crystal	space group	theory	mean atomic volume [Å3/atom]	observed
InS	No. 92	PBEsol	32	InS (Pnnm): volume 23.29 Å³/atom (diffraction)